Formula, Space group, Case, Theory, Remark, Result, experimental value
fluorite-type CoSi2, Fm-3m, -1.6% biaxial strain in the (110) plane, GFN1-xTB (tight binding), -, E_strained − E_unstrained 5.524 meV per atom; average in-plane stress (tensile positive) -4.239 GPa, -
trigonal TaW2Mo2C5, P3m1, P3m1 atomic arrangement with 20% mixed pairs, LDA, -, mean density of states in a window of roughly ±0.4 eV centred on E_F 0.294 states/eV per atom, -
hexagonal Ti4AlC2Bi, P-6m2, -, PET-MAD-S 1.6 (machine-learned potential), without LO-TO splitting, maximum zone-center phonon frequency (no LO-TO splitting) 595 cm^-1, -
hexagonal WMoS2Se2, P-6m2, -, LDA, -, computed lowest direct band-gap energy E_dir 0.640 eV, "WMoS2Se2 (alloy, P63/mmc): optical gap = 1.74 eV (nanostructure, UV-Vis absorbance)"